Simulation summary

HSE06@PBE gives rhombohedral ordered Ge0.5Si0.5C in R3m (cell parameters taken from SnSiC2) a computed band gap of 2.3 eV.

PBE gives monoclinic In5BN6 in Cm a formation energy per atom of 0.1 eV atom⁻¹.

MACE-MPA-0 (machine-learned potential) predicts that hexagonal NdSm in P63/mmc (remark: without LO-TO splitting) has a top zone-centre optical mode of 75 cm^-1.

PET-MAD-S 1.6+D3(BJ) (machine-learned potential) predicts that monoclinic PtHfS4 in P2/m (+2% biaxial strain parallel to (100), zero out-of-plane strain) has an energy relative to the unstrained structure of 7.613 meV/atom and an average in-plane normal stress (+ tensile, − compressive) of 2.869 GPa.

PBEsol predicts that rhombohedral TiSiC2 in R3m (under biaxial strain of -0.75% in the (0001) plane) has a unit-cell edge length a of 3.146 Å, a length of lattice vector c of 16.06 Å, a mass density of 3.619 g/cm^3, an avg. NN distance rNN of 1.923 Å, a shortest bond length from Si to its first coordination sphere of 1.901 Å and a distance from Si to its farthest first-shell neighbor of 1.907 Å.

LDA predicts that orthorhombic PbSnO3 in Amm2 (-3.6% biaxial strain parallel to (001), zero out-of-plane strain) has a CBM effective mass of 0.31 mₑ.

WC gives rhombohedral WZrN2 in R-3m a mean density of states in a window of roughly ±0.2 eV centred on EF of 0.474 states/eV per atom and a mean carrier speed at the Fermi energy of 6.079 10⁵ m/s.

PBEsol predicts that monoclinic tungsten(VI) oxide in P21/c has a V/N of 14 Å³ per atom. When it is measured, the volume is 13.24 Å³/atom (diffraction).

PBE+U predicts that tetragonal NiCoNaF6 in P42nm has a V/N of 12 Å³ per atom.

PBEsol predicts that monoclinic SrC2N2Se2 in C2/c (-1.2% axial strain in the [001] direction) has a unit-cell edge length a of 10.41 Å, a length of lattice vector b of 6.703 Å, a length of lattice vector c of 8.017 Å, a mass density of 3.532 g/cm^3, an avg. NN distance rNN of 1.564 Å and a shortest bond length from C to its first coordination sphere of 1.188 Å.

PBE predicts that tetragonal Pt2NCl in P-4m2 (under biaxial strain of +1.6% in the (001) plane) has a V/N of 16 Å³ per atom.

r²SCAN predicts that monoclinic AlTi4Si3 in Pm (under biaxial strain of -0.8% in the (010) plane) has a mean density of states in a window of roughly ±0.2 eV centred on EF of 0.504 states/eV per atom, an energy relative to the unstrained structure of 1.796 meV/atom and an average in-plane normal stress (+ tensile, − compressive) of -2.115 GPa.

PBEsol gives orthorhombic Ga4In4As7Sb in Amm2 (-2.4% axial strain in the [100] direction) a V/N of 26 Å³ per atom.

PBEsol predicts that monoclinic Al4GaInN6 in Cm (under biaxial strain of -1% in the (010) plane) has a computed band gap of 2.5 eV.

PBE gives 2H-NbLiS2 (8 GPa) a computed band gap of 0.7 eV.

r²SCAN predicts that aluminum antimonide (under biaxial strain of -1.2% in the (001) plane) has a computed minimum direct band gap of 2.066 eV. When AlSb (F-43m) is measured, the smallest direct gap is 2.22 eV (single crystal, 300 K, p-type, electroreflectance).

PBEsol+D3(BJ) predicts that orthorhombic Bi2InAg in Immm (remark: doubtful: it includes the strain energy of another functional's geometry) has a formation energy per atom of 0.2 eV atom⁻¹.

LDA predicts that monoclinic ordered MoSe0.25Te1.75 in Pm (under biaxial strain of +3% in the (001) plane) has a mh* (harmonic average over directions) of 1.138 mₑ.

PBE+D3(BJ) gives GaS in R-3m (-1% uniaxial strain along [1-100]) a computed band gap of 1.5 eV. As measured, GaS (3-layer polytype, R-3m) has a band gap of 2.55 eV (film, room-temperature photoluminescence).

PET-MAD-S 1.6+D3(BJ) (machine-learned potential) predicts that monoclinic BiSb3SeTe5 in Cm (under biaxial strain of -2% in the (001) plane) has a V/N of 32 Å³ per atom.

r²SCAN predicts that CuMnV2O6 in R3 has a net magnetic moment μ of 0.6 μB/atom.

PET-OMat-S (machine-learned potential) predicts that monoclinic lanthanum tantalate in P2/c (+6.75% shear deformation between [001] and [010]) has an energy relative to the unstrained structure of 12.66 meV/atom and a shearing stress of 4.244 GPa.

PBE predicts that orthorhombic MoW2O9 in Cmmm (under biaxial strain of +2.25% in the (001) plane) has a computed minimum direct band gap of 0.847 eV.

MACE-MPA-0 (machine-learned potential) gives rhombohedral silver indium oxide in R-3m a V/N of 14 Å³ per atom. When it is measured, the volume is 14.63 Å³/atom (diffraction).

LDA predicts that FeAl in Pm-3m has a mean density of states in a window of roughly ±0.2 eV centred on EF of 1.093 states/eV per atom, a mean carrier speed at the Fermi energy of 3.209 10⁵ m/s, a degree of spin polarisation around EF of -64.82 % and a largest local magnetic moment (spin contribution) of 0.688 μ_B. Experiment gives it an ordered moment of 0 μB (for Fe).

PET-OMAD-S (machine-learned potential) predicts that alpha-quartz germania has a V/N of 14 Å³ per atom. Experiment gives it a volume of 13.53 Å³/atom (diffraction).

PBEsol gives orthorhombic TiZrHf2O8 in C222 (under biaxial strain of +4.5% in the (001) plane) (remark: doubtful) a mh* (harmonic average over directions) of 1.826 mₑ and an energy relative to the unstrained structure of 29.82 meV/atom.

LDA predicts that VPt2Se6 in C2/m has a mean density of states in a window of roughly ±0.2 eV centred on EF of 0.524 states/eV per atom, a degree of spin polarisation around EF of 70.93 % and a largest local magnetic moment (spin contribution) of 1.288 μ_B.

LDA predicts that rhombohedral AlYSc3N5 in R3m (remark: doubtful: the gap is so narrow that the bands may be crossed or inverted) has a computed band gap of 0.0 eV.

PBE predicts that trigonal TiGaInAs3 in P3m1 has a net magnetic moment μ of 0.2 μB/atom.

r²SCAN predicts that a two-dimensional crystal of ordered In0.5Ga0.5S (cell parameters taken from InGaSe2) (remark: without LO-TO splitting) has a top zone-centre optical mode of 297 cm^-1.

PBEsol gives rhombohedral SnAlZr3Hf3 in R-3 a computed band gap of 0.0 eV.